Computed values

- GeBiSbSe4 (R3m): DFT-LDA calculated smallest direct gap 0.421 eV
- MgZn2O3 (magnesium zinc oxide) (Imm2), (010)-oriented surface, 4.9 Å film: r2SCAN meta-GGA calculated smallest direct gap 2.619 eV [experiment: MgZn2O3 (alloy, P63mc): band gap 3.99 eV (film, optical transmission)]
- ordered Sc0.5In0.5N (P4/mmm), (110)-oriented surface, 9.1 Å film: HSE06 hybrid DFT calculated smallest direct gap 1.596 eV
- BiSi2NbO8 (I-4m2): DFT (PBE) calculated smallest direct gap 1.108 eV
- Li2ZnGeO4 (C2/m), (010) surface, 7.3 Å film: HSE06@PBE calculated smallest direct gap 4.084 eV
- Ga2CS (R3m), (11-20) surface, 3.5 Å film: GLLB-SC calculated smallest direct gap 3.273 eV
- α-cristobalite GeO2, (001)-oriented surface, 7.2 Å film: r2SCAN meta-GGA calculated smallest direct gap 2.846 eV [experiment: bulk GeO2 (rutile, P42/mnm): band gap 4.68 eV (10 K, optical absorption)]
- ordered Al0.5In0.5N (P4/mmm), (110)-oriented surface, 8.8 Å film: HSE06@PBE calculated smallest direct gap 2.649 eV [experiment: Al0.5In0.5N (alloy, wurtzite, P63mc): optical gap 2.56 eV (film, sputtered on sapphire, degenerate n-type 10^20-10^21 cm-3, Burstein-Moss shifted)]
- NaCuSe (sodium copper selenide) (P4/nmm): DFT (PBEsol) (remark: doubtful: the gap is so narrow that the bands may be crossed or inverted) calculated smallest direct gap 0.029 eV
- Pb2SnS2Se (P3m1), (11-20)-oriented surface, 8.5 Å film: HSE06@PBE calculated smallest direct gap 1.723 eV
- ilmenite-type ZnSnO3 (R-3), (0001)-oriented surface, 9.5 Å film: HSE06@PBE calculated smallest direct gap 3.585 eV [experiment: bulk ZnSnO3 (R-3): optical gap 3.7 eV (at an unstated temperature, by optical absorption)]
- Pb4SnS2Se3 (R-3m): revTPSS calculated smallest direct gap 0.255 eV
- ordered Ga0.5Al0.5P0.75As0.25 (Cm): GLLB-SC calculated smallest direct gap 2.126 eV
- SiO2 (Pna2_1), (010)-oriented surface, 7.1 Å film: DFT (PBE) calculated smallest direct gap 3.616 eV [experiment: bulk SiO2 (P42/mnm): optical gap 8.75 eV (single crystal, 290 K, optical absorption threshold)]
- ordered Li2S0.5Se0.5 (R-3m), (11-20)-oriented surface, 8.3 Å film: HSE06 hybrid DFT calculated smallest direct gap 4.179 eV
- ordered Sn0.5Ge0.5Se0.5Te0.5 (Pmc2_1), 2D form, 3 layers: HSE06@PBE calculated smallest direct gap 1.225 eV
- Ca2NH (P-3m1), (10-10) surface, 9.0 Å film: HSE06@PBE calculated smallest direct gap 2.270 eV
- HgSe (mercury selenide), (110) surface slab, about 9 Å thick, with Te for the outermost Se: LDA+SOC calculated smallest direct gap 0.402 eV
- GeBi2Te4 (R-3m), 2D form, 1 layer: DFT-LDA calculated smallest direct gap 1.121 eV [experiment: bulk GeBi2Te4 (R-3m): band gap 0.2 eV (0 K)]
- PbSnSSe (R3m), (11-20) surface, 12.8 Å film: HSE06@PBE calculated smallest direct gap 1.344 eV
- MoSeTe (P-3m1), sheet, 1 layer: HSE06@PBE calculated smallest direct gap 1.835 eV
- BPC2, (110) surface slab, about 11 Å thick ({112} on the underlying tetragonal axes): DFT (PBEsol) calculated smallest direct gap 0.399 eV
- HfSnO4 (hafnium tin oxide) (Cmmm): DFT (PBEsol) calculated smallest direct gap 2.309 eV
- ordered InSe0.75S0.25 (Cm), 2D form, 1 layer: HSE06@PBE calculated smallest direct gap 2.514 eV